Task: estimate the DFT-LDA result for MgTaNi2 [Fm-3m, No. 225].
Answer: lowest optical phonon at the zone centre (negative if imaginary) 122.7 cm⁻¹

Task: estimate the vdW-DF3-opt2 result for InTi2Mo [P4/mmm, No. 123].
Answer: density of states within about 0.2 eV of the Fermi level 0.734 states/eV per atom and mean Fermi velocity 3.111 10⁵ m/s

Q: What does GGA-PBEsol give for Ti2NiPdGa2 [P-6m2, No. 187] (at 12 GPa)?
A: The density of states within about 0.2 eV of the Fermi level is 0.624 states/eV per atom.

Task: estimate the PET-OMAD-S (machine-learned potential) result for La6Tl3In [Pmm2, No. 25].
Answer: formation energy -0.44 eV/atom

Q: What does r²SCAN give for Ti3Sb [Cmcm, No. 63]?
A: The density is 6.272 g/cm³, the mean distance to the nearest neighbour is 2.762 Å, the lattice constant a is 5.640 Å, the lattice constant b is 10.51 Å, the lattice constant c is 4.743 Å and the mean distance from the Sb site to its 12 nearest neighbours is 2.931 Å.

Q: What does rVV10 give for VCr3B2 [Fmm2, No. 42] (+1.6% uniaxial strain along [001])?
A: The volume is 9.8 Å³/atom.

Task: estimate the r²SCAN result for CeFeGe3 [I4mm] (+2% uniaxial strain along [001]).
Answer: volume 18.1 Å³/atom

Task: estimate the r2SCAN+D3(BJ)+SOC result for W5Ag [Cmmm] (-2% biaxial strain in the (001) plane).
Answer: density of states within about 0.2 eV of the Fermi level 0.596 states/eV per atom, energy relative to the unstrained cell 20.24 meV/atom and mean in-plane stress, positive in tension -10.85 GPa

Q: What does r2SCAN+SOC give for Ta2Au3 [Fmmm, No. 69]?
A: The calculated band gap is 0.00 eV.

Task: estimate the r²SCAN result for Li2MgHfSe4 [P2/m, No. 10].
Answer: volume 20.5 Å³/atom

Q: What does OFR2 give for NbNi5 [F-43m, No. 216] (at 4 GPa)?
A: The volume is 11.3 Å³/atom.

Task: estimate the DFT-LDA result for WSi3C4 [Amm2] (-4.5% biaxial strain in the (001) plane, other dimensions held).
Answer: density of states within about 0.2 eV of the Fermi level 0.248 states/eV per atom

Task: estimate the HSE12s+SOC result for CaTiGa [P4/nmm, No. 129] (on the lattice of CaScGa).
Answer: calculated band gap 0.00 eV

Task: estimate the GGA-PBEsol result for Mo3Rh2Cu3 [Amm2, No. 38] (remark: without LO-TO splitting).
Answer: highest zone-center phonon 247 cm-1

Task: estimate the PET-OMat-S (machine-learned potential) result for aluminum(III) oxide [R-3, No. 148].
Answer: volume 9.2 Å³/atom
Experimentally, Al2O3 (R-3c) has a volume of 8.50 Å³/atom (diffraction).

Task: estimate the PET-OMAD-S (machine-learned potential) result for InPtPd2 [P4/mmm, No. 123].
Answer: lowest optical phonon at the zone centre (negative if imaginary) 106.8 cm⁻¹

Task: estimate the r2SCAN-L result for InAlGe2 [P4/mmm, No. 123].
Answer: volume 20.7 Å³/atom

Q: What does GGA-PBEsol give for CoAl7 [Fm-3m, No. 225] (on the lattice of CoPd7)?
A: The magnetic moment is 0.00 μB/atom.

Q: What does HLE16 give for zinc-blende BeSe [F-43m]?
A: The calculated smallest direct gap is 5.022 eV.
When it is measured, the smallest direct gap is 5.5 eV (zincblende, direct gap at zone centre).

Q: What does r²SCAN give for BaEu3Zn2 [P4mm]?
A: The volume is 33.8 Å³/atom.

Task: estimate the GGA-PBEsol result for Ti2NbTa3N6 [R3, No. 146].
Answer: volume 10.3 Å³/atom

Task: estimate the evGW0@PBEsol result for RbC [P-62m, No. 189].
Answer: calculated smallest direct gap 5.817 eV

Task: estimate the r²SCAN result for BaSr3Hg4In4 [Pm, No. 6].
Answer: lowest optical phonon at the zone centre (negative if imaginary) 37.79 cm⁻¹

Task: estimate the r2SCAN+D3(BJ) result for Bi2S2Te [C2/m, No. 12] (+1.5% uniaxial strain along [100]).
Answer: lattice constant a 7.306 Å, lattice constant b 4.137 Å, lattice constant c 9.903 Å, density 6.997 g/cm³, mean distance to the nearest neighbour 2.843 Å and shortest distance from S to its first shell of neighbours 2.746 Å

Q: What does r²SCAN give for Cs3Na3P2 [R-3m, No. 166]?
A: The lowest optical phonon at the zone centre (negative if imaginary) is 22.40 cm⁻¹.

Q: What does HSE give for damiaoite (PtIn2) (-1.2% biaxial strain in the (111) plane)?
A: The lowest optical phonon at the zone centre (negative if imaginary) is 135.9 cm⁻¹.

Q: What does r2SCAN+rVV10 give for Cu3Al [I4/mmm, No. 139]?
A: The volume is 11.9 Å³/atom.

Task: estimate the PET-OMat-S (machine-learned potential) result for Sr4Zn2SbAsBi2 [Cm].
Answer: shear modulus (Hill average) 20.92 GPa, Young's modulus (Hill average) 51.22 GPa, highest zone-centre vibration of the computed cell 206.5 cm⁻¹, Poisson's ratio (Hill average) 0.224, longitudinal speed of sound in a polycrystal 3.272 km/s and transverse speed of sound in a polycrystal 1.951 km/s

Task: estimate the r²SCAN result for LaGaSe2 [P21] (+3% biaxial strain in the (001) plane).
Answer: lowest optical phonon at the zone centre (negative if imaginary) 62.90 cm⁻¹

Q: What does SevenNet-0 (machine-learned potential) give for Ba2Ag5AsSe5S [Cm]?
A: The formation energy is -0.65 eV/atom.

Task: estimate the GGA-PBEsol result for NaAgYInI6 [R3, No. 146].
Answer: elastic constant C33 23.27 GPa, elastic constant C44 6.08 GPa, highest zone-centre vibration of the computed cell 159.6 cm⁻¹, energy of mixing from Na2YInI6 and Ag2YInI6 in the R3 structure 3.065 meV/atom, Poisson's ratio (Hill average) 0.375 and longitudinal speed of sound in a polycrystal 2.249 km/s

Q: What does GGA-PBEsol give for Rb2GeF4Br2 [I4/mmm, No. 139]?
A: The elastic Debye temperature is 134.7 K.